rVV10 run on RuF2I2 (Cmmm) (remark: not the ground state) finished: net magnetic moment = 0.20 μB/atom
HSE06 hybrid DFT run on tetragonal NiCs2F5 (P4/mmm, #123) (remark: doubtful: it includes the strain energy of another functional's geometry) finished: formation energy = -2.53 eV/atom
AK13 run on orthorhombic AuScBaTe3 (Cmcm, #63), -2.4% equibiaxial strain in (001), other strain components zero finished: calculated smallest direct gap = 0.957 eV
DFT (PBEsol) run on tetragonal Bi3Tl4Sb (I4/mmm, #139) finished: calculated band gap = 0.00 eV
PET-OMat-S (machine-learned potential) run on tetragonal Cu3AgMo2Al2 (P4mm, #99) (remark: without LO-TO splitting) finished: highest zone-center phonon frequency = 326 cm-1
TM run on triclinic C6H8Tl2O4 (P-1, #2) (remark: doubtful) finished: hole mass (harmonic mean over directions) = 2.119 m_e
SevenNet-0 (machine-learned potential) run on monoclinic Ni3Ir (C2/m, #12) finished: shear modulus (Hill average) = 67.01 GPa, Young's modulus (Hill average) = 185.2 GPa, Poisson's ratio (Hill average) = 0.382, longitudinal speed of sound in a polycrystal = 5.216 km/s, transverse speed of sound in a polycrystal = 2.279 km/s, elastic Debye temperature = 336.1 K
r2SCAN meta-GGA run on tetragonal Mg3Co2Mn (P4/mmm, #123), keeping the MnCo2Tl3 lattice finished: density of states within about 0.2 eV of the Fermi level = 0.415 states/eV per atom, spin polarisation near the Fermi level = -20.39 %, shear modulus (Hill average) = 29.50 GPa, Young's modulus (Hill average) = 69.06 GPa, elastic constant C11 = 65.71 GPa, elastic constant C12 = 36.64 GPa
r2SCAN meta-GGA run on orthorhombic NiRhVTa5 (Pmm2, #25) finished: density of states within about 0.2 eV of the Fermi level = 0.735 states/eV per atom
HISS run on triclinic C18H12N2O2 (P-1, #2) finished: calculated smallest direct gap = 2.000 eV, hole mass (harmonic mean over directions) = 2.996 m_e; vs expt.: C18H12N2O2 (P-1): optical gap 2.1 eV (film, UV-Vis absorption onset)
PBEsol+DMFT run on tetragonal VTi2Si2 (P4/mbm, #127), keeping the Hf2VSi2 lattice finished: largest lasting moment of a d shell in the paramagnet = 0.529 μB, largest instantaneous moment of a d shell = 2.052 μB, mass enhancement of the quasiparticles = 1.375
DFT (PBEsol) run on orthorhombic Mn2CoFe (Pmmm, #47), keeping the FeCoPt2 lattice finished: mean distance to the nearest neighbour = 2.636 Å, mean distance from the Mn site to its 12 nearest neighbours = 2.653 Å